DFT results

When the (102) surface of Al$_{32}$Sb$_{16}$AsP$_{15}$ (I-4, #82) is calculated with r2SCAN, the surface energy σ is 0.8 J/m^2. We ran PBEsol on Co$_3$Al$_3$Si$_4$ (Im-3m, #229) and found that its K$_0$ is 160 GPa. When NdZnAsO (P4/nmm, #129) is calculated with r2SCAN (remark: 4f moments left out), the magnetic moment is 0.0 Bohr magnetons per atom. We ran r2SCAN+rVV10 on CdBi$_2$ (Pnnm, #58) and found that its computed band gap E$_g$ is 0.0 eV. When AgPbBr$_3$ (R3c, #161) is calculated with r2SCAN+rVV10, the modulus of elasticity in shear is 5 GPa and the modulus of elasticity in tension is 14 GPa. We ran r2SCAN+D4 on Tm$_3$N$_2$ (R-3m, #166) (remark: 4f moments left out; the magnetic order is undecided) and found that its maximum on-site magnetic moment is 0.08 μB, its volume magnetization μ$_{0M}$ is 0.02 T, its absolute value of the spin polarization at E$_F$ is 5 % and its ferromagnetic stabilization energy relative to the lowest competing magnetic order is 2 meV per magnetic atom. When Cd$_2$ZnTe$_2$S (Cmc2$_1$, #36) is calculated with r2SCAN+rVV10, the magnetic moment is 0.0 Bohr magnetons per atom. We ran r2SCAN on BaCuSeF (P4/nmm, #129) and found that its ΔE$_f$ is -2.3 eV per atom. When Co10GaB3 (Fm-3m) is calculated with r2SCAN, the maximum on-site magnetic moment is 1.74 μB, the volume magnetization μ$_{0M}$ is 1.06 T, the absolute value of the spin polarization at E$_F$ is 68 % and the ferromagnetic stabilization energy relative to the lowest competing magnetic order is 62 meV per magnetic atom. We ran the study of a defect in HSE06 (with r2SCAN's lattice and size correction) on interstitial Cd in Sm3NS3 (Pnma) (remark: 4f levels left out) and found that its donor level below the CBM (HSE06) is 0.53 eV and its ionisation energy of the defect's deepest level with respect to the nearer band edge (HSE06) is 0.53 eV. We ran r2SCAN+rVV10 on Li2Ca3Zn2P4 (P-3m1) and found that its modulus of elasticity in shear is 48 GPa and its modulus of elasticity in tension is 116 GPa. When ZnGeTeO6 (P-31c) is calculated with the study of doping limits (r2SCAN, against HSE06's band edges), the p-type pinning energy relative to the VBM is 1.80 eV and the n-type doping limit below the conduction band minimum is -0.71 eV. We ran HSE06 on Ca$_3$TiV$_{12}$O$_{32}$ (C2/m, #12) and found that its ρ is 3.44 g/cm³ and its signed distance to the hull of all other phases (positive above) is 43 meV atom⁻¹. When half-Heusler ZrIrSb is calculated with HSE06, the computed band gap E$_g$ is 2.1 eV. Experiment gives ZrIrSb (F-43m) an optical gap of 1.9 eV (diffuse reflectance). When neutral V$_{W}$ in Sc$_2$WRu$_3$ (Cmmm, #65) is calculated with r2SCAN, the vacancy-induced Δμ$_{tot}$ is 0.00 μB. We ran r2SCAN+U on Li4Ni3Ti3O7(TeO6)(TeO3) (Cm) and found that its magnetic moment is 0.0 Bohr magnetons per atom. When Ag$_{Zn}$ in CdZn$_2$Se$_3$ (Cc, #9) is calculated with the study of a defect (r2SCAN+rVV10, against HSE06's band edges, with one trapped carrier's self-interaction removed), the mid-gap defect formation energy in the most favourable chemical-potential limit is 0.44 eV and the defect formation energy E$_f$ (most stable site, E$_F$ at mid-gap, growth conditions favoring the defect) is 0.44 eV. We ran r2SCAN+rVV10 on the (110) surface of AgCdInSe$_3$ (C222$_1$, #20) and found that its surface energy σ is 0.4 J/m^2. When Cu$_2$GaAlTe$_4$ (I-4, #82) is calculated with Slack's formula on r2SCAN+rVV10's elastic constants, the κ$_{lat}$ at 300 K from Slack's equation is 3.4 W/m-K. We ran r2SCAN+rVV10 on YAuTe$_2$ (P3m1, #156) and found that its magnetic moment is 0.0 Bohr magnetons per atom. We ran optB86b-vdW on Ta2Te3 (C2/m) and found that its magnetic moment is 0.0 Bohr magnetons per atom. When Al$_2$SeO$_6$ (P4$_2$/mnm, #136) is calculated with HSEsol, the computed smallest direct gap is 3.93 eV, the ρ is 4.89 g/cm³ and the signed distance to the hull of all other phases (positive above) is 22 meV atom⁻¹. We ran r2SCAN on TaPt$_{12}$Al$_3$ (P4/mmm, #123) and found that its average volume per atom is 15 Å3/atom. When CdIn$_2$GeN$_4$ (I-42m, #121) is calculated with HSE06+D3, the computed band gap E$_g$ is 1.3 eV.